Calculated properties

compound  space group  system  method  remark  result  experiment
I-AuBr  -  shear strain of +1.2% between the [001] and [100] directions  r²SCAN+D3(BJ)  -  directional harmonic mean hole mass ⟨1/m_h*⟩⁻¹ 0.476 m_e; strain energy 0.013 meV per atom; shear stress τ 0.015 GPa  -
AgF5Li4  C2/m  (001) biaxial strain, ε = +0.75%  PBEsol  -  unit-cell parameter a 9.631 angstrom; lattice constant b 2.854 angstrom; unit-cell edge length c 7.965 angstrom; volumetric mass density 3.904 g/cm^3; nearest-neighbor distance averaged over all atoms 2.003 angstrom; shortest Li nearest-neighbour distance 1.920 angstrom  -
ordered Na0.5Li0.5BiO3  R32  -  SevenNet-0+D3(BJ) (machine-learned potential)  -  wavenumber of the lowest-lying optical phonon at the Brillouin zone centre (negative if imaginary) -185.7 cm⁻¹  -
ZnTe  P63mc  +1% biaxial strain in the (0001) plane  PBEsol  -  unit-cell parameter a 4.334 angstrom; unit-cell edge length c 20.92 angstrom; volumetric mass density 5.649 g/cm^3; nearest-neighbor distance averaged over all atoms 2.632 angstrom; shortest Zn nearest-neighbour distance 2.627 angstrom; maximum first-shell bond length around zinc 2.645 angstrom  unstrained ZnTe (zincblende, F-43m): density = 5.72 g/cm³ (300 K)
CdMnZnS3  Imm2  +0.75% biaxial strain in the (001) plane  PET-OMat-S+D3(BJ) (machine-learned potential)  -  strain energy 0.450 meV per atom; mean in-plane stress (negative in compression) 0.415 GPa  -
Ga4NPAs2  P-42m  Imm2 order with 100% unlike pairs  PW91  doubtful: it includes the strain energy of another functional's geometry  E_form -0.19 eV/atom  -
ordered Mg0.5Zn0.5O  P3m1  (10-10) biaxial strain, ε = -3%  CHGNet 0.3.0 (machine-learned potential)  -  average volume per atom 9.6 Å^3/atom  -
ordered K0.5Li0.5NbO3  C2  (001) biaxial strain, ε = +1.6%  r2SCAN  -  average volume per atom 14.3 Å^3/atom  -
ReS2Se6W3  Pm  -  r²SCAN+rVV10  doubtful: it includes the strain energy of another functional's geometry  E_form -0.56 eV/atom  -
CoRh7Ru6  P3m1  (0001) biaxial strain, ε = -2%  PBE  -  net magnetization 0.11 μB/atom  -
cubic HfO2  Fm-3m  -  HSE06  -  computed band gap 5.46 eV  HfO2 (P21/c): band gap = 5.9 eV
RhCo  R-3m  +3% biaxial strain in the (0001) plane, other dimensions held  PBE  -  nearest-neighbor distance averaged over all atoms 2.638 angstrom; shortest Rh nearest-neighbour distance 2.638 angstrom; maximum first-shell bond length around rhodium 2.720 angstrom  -
BrCdI  -  two-dimensional crystal  PET-OMat-S (machine-learned potential)  -  wavenumber of the lowest-lying optical phonon at the Brillouin zone centre (negative if imaginary) 55.60 cm⁻¹  -
ordered Sn0.5Ge0.5Se2  Cmmm  -  PBEsol  -  density of electronic states g(E) within roughly 0.2 eV on either side of the Fermi level 0.392 states/eV per atom  -
Rh2S3  R-3c  -  vdW-DF  without LO-TO splitting  highest-frequency Γ mode without LO–TO splitting 389 cm⁻¹  -
ordered In0.75Ga0.25Te  Pm  -  PBE+D3(BJ)  -  VRH shear modulus G 14.63 GPa; Young's modulus (Voigt–Reuss–Hill average) 36.62 GPa; ν (Hill average) 0.251  -
In4NPSb2  R3m  -  PBEsol  -  E_form 0.14 eV/atom  -
delafossite AgAlO2  R-3m  -1.2% uniaxial strain along [0001]  PBEsol  without LO-TO splitting  highest-frequency Γ mode without LO–TO splitting 713 cm⁻¹  unstrained AgAlO2 (3-layer polytype, R-3m): highest zone-centre phonon = 711 cm⁻¹ (powder, Raman)
CNTi4  I-4m2  -  LDA  -  density of electronic states g(E) within roughly 0.2 eV on either side of the Fermi level 0.518 states/eV per atom  -
Cu3In2O6Sc  P-3m1  -  r2SCAN  doubtful: it includes the strain energy of another functional's geometry  E_form -1.73 eV/atom  -
AlCaLaO4  I4mm  at the lattice parameters of SrLaAlO4  SevenNet-l3i5 (machine-learned potential)  -  wavenumber of the lowest-lying optical phonon at the Brillouin zone centre (negative if imaginary) 96.82 cm⁻¹  -
In6Se7  P21/m  ε_biax = -2.25% in the (100) plane, all other strains zero  PET-MAD-S 1.6 (machine-learned potential)  -  strain energy 7.934 meV per atom; mean in-plane stress (negative in compression) -2.266 GPa  -
ordered Sn0.5GeSi1.5N4  Pm  -  r2SCAN  -  shortest Si nearest-neighbour distance 1.724 angstrom; maximum first-shell bond length around silicon 1.806 angstrom  -
La2Ir2I  P63/mmc  -  PET-OMat-S (machine-learned potential)  -  E_form -1.05 eV/atom  -
AgCrP2Se6  -  two-dimensional crystal, +3.6% in-plane uniaxial strain perpendicular to the shortest lattice vector, other dimensions fixed  LDA  -  ionisation energy 5.50 eV  -
Ag2BaPb  R-3m  -  PBEsol  -  average volume per atom 28.8 Å^3/atom  -
PW  I41md  -  PET-OMat-S (machine-learned potential)  -  VRH shear modulus G 108.2 GPa; Young's modulus (Voigt–Reuss–Hill average) 280.3 GPa; elastic constant C11 380.4 GPa; elastic constant C12 177.9 GPa; elastic constant C13 156.0 GPa; elastic constant C33 323.9 GPa  -
ordered In0.5Ga0.5Se0.75Te0.25  P3m1  shear strain of +3.6% between the [11-20] and [0001] directions  PBE+D3(BJ)  -  nearest-neighbor distance averaged over all atoms 2.604 angstrom; shortest Te nearest-neighbour distance 2.790 angstrom; maximum first-shell bond length around tellurium 2.794 angstrom  -
Ag3Al8Ti  C222  -  PBE  -  density of electronic states g(E) within roughly 0.4 eV on either side of the Fermi level 0.430 states/eV per atom  -
ordered Ge0.25Si0.75  R3m  (0001) biaxial strain, ε = -2.4%  PBEsol  -  mean in-plane stress (negative in compression) -5.338 GPa  -
F3Ti  Pm-3m  -  PET-OMat-S (machine-learned potential)  -  highest Gamma-point phonon wavenumber of the calculated cell 493.8 cm⁻¹  -
ordered In0.5Al0.5N  Cm  -  PBE  -  effective mass of electrons 0.17 m_e  -